Computed values

r2SCAN meta-GGA gives Ga2CuV (space group P4/mmm, No. 123) a modulus of rigidity (G) of 83.4 GPa, a Young's modulus E of 207 GPa, a Poisson coefficient of 0.24, a calculated density of 7.82 g/cm³, an inverse volume compressibility of 132 GPa and a universal anisotropy index A^U of 0.14. r2SCAN meta-GGA gives Cs2H2SiP4O14 (space group P-1, No. 2) a conduction-band effective mass of 0.52 m_0. r²SCAN+rVV10 gives C20H34N4O4S2 (space group P-1, No. 2) a nearest-neighbour H–N distance of 1.01 Å, a nearest-neighbour H–O distance of 1.07 Å, a nearest-neighbour C–H distance of 1.08 Å, a nearest-neighbour C–O distance of 1.23 Å, a nearest-neighbour C–N distance of 1.32 Å and a distance between nearest carbon atoms of 1.36 Å. r2SCAN meta-GGA predicts that Ti2ZrMg (space group P4mm, No. 99) has a mean Bader effective charge Q_B of Mg of 1.13 e, a mean Bader effective charge Q_B of Zr of -0.66 e and a mean Bader effective charge Q_B of Ti of -0.23 e. r2SCAN meta-GGA gives V2Ti2GaSe8 (space group Imm2, No. 44) a per-atom electron population of the occupied Ga(4s) states of 1.1, a VBM-referenced center of mass of the occupied Ga 4s partial DOS of -7.71 eV, a per-atom electron population of the occupied Ga(4p) states of 1.7, a per-atom electron population of the occupied Ti(3d) states of 2.7, a VBM-referenced center of mass of the occupied Ti 3d partial DOS of -2.65 eV and a per-atom electron population of the occupied V(3d) states of 3.7. r2SCAN meta-GGA gives GaCaSi (space group I4_1md, No. 109) a reflectivity at 450 nm of 40 %, a reflectivity at 550 nm of 39 %, a reflectivity at 633 nm of 37 % and a reflectivity at 650 nm of 38 %. r²SCAN + SOC gives Mn3Ni12Si (space group P4/mmm) a net spin magnetization of 1.15 T. r2SCAN meta-GGA gives AlAu6Ba2Si (space group Immm, No. 71) a per-atom electron population of the occupied Si(3p) states of 3.3 and a silicon 3p band centre (filled states only, Fermi level at zero) of -4.12 eV. r2SCAN meta-GGA gives Au4ZrSc (space group P4/mmm, No. 123) a PDOS(E_F) of scandium 3d orbitals per eV per atom of Sc of 0.31, a PDOS(E_F) of zirconium 4d orbitals per eV per atom of Zr of 0.89 and a PDOS(E_F) of gold 5d orbitals per eV per atom of Au of 0.041. r2SCAN meta-GGA gives Na3HgF7 (space group Cm) a saturation magnetic polarisation J_s of 0.15 T. r2SCAN meta-GGA gives Ca2Pt4AgGe3 (space group P-4m2) a density of states at the Fermi level of 0.49 per eV per atom. r2SCAN meta-GGA predicts that Mg3Ga8Al3 (space group Immm) has an ε_2^inter(0.5 eV) of 139, an ε_2^inter(0.75 eV) of 86, an ε_2^inter(1 eV) of 63, an ε_2^inter(1.25 eV) of 49, an ε_2^inter(1.5 eV) of 52 and an ε_2^inter(2 eV) of 37. HSE06 hybrid DFT gives CuSeO3 (space group C2/m, No. 12) a largest unsigned sphere-projected magnetic moment among copper sites of 0.75 μB. Experiment gives CuSeO3 (monoclinic, P21/c) an ordered moment of 0.46 μB (for Cu, 1.5 K, neutron diffraction). r2SCAN meta-GGA gives Zn3PtSr2Ge4 (space group P-4m2, No. 115) a mean Sr Bader volume of 18.6 Å^3, a mean Pt Bader volume of 24.9 Å^3, a mean Zn Bader volume of 16.5 Å^3 and a mean Ge Bader volume of 22.3 Å^3. r²SCAN shifted to the HSE06 gap predicts that RhMgLiO4 (space group Imma, No. 74) has a real part of the refractive index for E ∥ a at 589 nm of 2.41, an index of refraction for b-polarized light (589 nm) of 2.79 and a c-axis refractive index at 589 nm of 3.46. r2SCAN meta-GGA predicts that In5S7 (space group C2/m, No. 12) has a C46 of -4.5 GPa.